* NbRhPb (F-43m): PET-OMat-S (machine-learned potential) B0 145 GPa
* Zr2Au3 (P4/nmm): DFT-PBEsol B0 158 GPa
* TiMoS2Te2 (P3m1): HSE06+D3(BJ) B0 59 GPa
* tetragonal WRh2Al (P4/mmm, tetragonal): DFT-PBEsol B0 262 GPa
* rhombohedral ordered Na0.5Li0.5SnF3 (R3, rhombohedral): DFT-r2SCAN (remark: doubtful) B0 23 GPa
* tetragonal Mg3YZn4 (P4/mmm, tetragonal): DFT-PBEsol B0 60 GPa
* Cu2Al2SSe3 (C2): rVV10+U B0 64 GPa
* tetragonal ordered MgSn0.5Ge0.5N2 (I-4, tetragonal): DFT-HSE06 B0 151 GPa
* Zr2HfGeO8 (I-4): DFT-PBEsol B0 219 GPa
* monoclinic ZrAg2In (P2/m, monoclinic): PET-OMat-S (machine-learned potential) B0 80 GPa
* monoclinic ordered Sc0.4In0.2Al0.4N (C2/m, monoclinic): DFT-PBEsol B0 209 GPa
* hexagonal BaPd2Al (P63/mmc, hexagonal): SevenNet-l3i5 (machine-learned potential) B0 58 GPa
* tetragonal ordered Sr2.5Ca0.5SnO (I4/mmm, tetragonal): MACE-MPA-0 (machine-learned potential) B0 47 GPa
* tetragonal CaSc2Ir3 (P4/mmm, tetragonal): DFT-PBEsol B0 139 GPa
* orthorhombic HfRhPt (Imm2, orthorhombic): DFT-PBEsol B0 211 GPa
* ScPd5Si (P4/mmm): PET-MAD-S 1.6 (machine-learned potential) B0 136 GPa
* monoclinic ScBiAs2Se4Te2 (Cm, monoclinic): PET-OMAD-S+D3(BJ) (machine-learned potential) B0 48 GPa
* rock-salt SnSe (Fm-3m, cubic): PET-OMAD-S (machine-learned potential) B0 57 GPa [experiment: SnSe (Pnma): bulk modulus 31 GPa (isothermal)]
* rhombohedral TaBS (R-3m, rhombohedral): rVV10 B0 85 GPa
* orthorhombic HgBe3S2Se2 (Cmm2, orthorhombic): MACE-MPA-0 (machine-learned potential) B0 71 GPa
* Ga4PAs2Sb (R3m): DFT-PBEsol B0 66 GPa
* monoclinic CdZn2SSe2 (Cm, monoclinic): DFT-PBEsol B0 64 GPa
* hexagonal NaCuS (P-6m2, hexagonal): SG4 B0 52 GPa
* Sr6Ir3ZnCd2 (Cm): DFT-PBEsol B0 24 GPa